Simulation summary

formula; space group; system; method; mean atomic volume [Å3/atom]; experimental value
orthorhombic CoAgInBi; Pmn2₁; under uniaxial strain of -1.5% in the [100] direction; r²SCAN; 20.4; -
trigonal GaAl₂P₃; P3m1; under uniaxial strain of -1.6% in the [0001] direction; GFN1-xTB (tight binding); 21.6; -
LaZrN2; R-3m; -; GGA-PBEsol; 14.2; -
Sr2ZrO2S2; I4/mmm; -; r²SCAN; 19.4; -
Sc4As2SbSe; P2/m; +2.4% biaxial strain in the (001) plane; PET-OMat-S (machine-learned potential); 22.5; -
trigonal GaAl₄BSb₆; P3m1; -; LAK; 28.9; -
orthorhombic Fe₃CoNi₈; Cmmm; under biaxial strain of +0.5% in the (001) plane; GGA-PBEsol; 10.6; -
monoclinic PdSe₂; P2₁/c; under biaxial strain of -1% in the (010) plane; optPBE-vdW; 23.0; unstrained PdSe2 (Pbca): volume 21.20 Å³/atom (diffraction)
monoclinic Zr₆MoWN₁₂; Cm; under uniaxial strain of +0.5% in the [010] direction; GGA-PBEsol; 12.2; -
Sn2SeSO10; C2; at 3 GPa; r²SCAN; 13.2; -
monoclinic NbSn₂S₃Te₂Se; Cm; -; rev-vdW-DF2; 26.2; -
tetragonal Mg₂SnS₄; I-42m; -; HSE; 25.5; -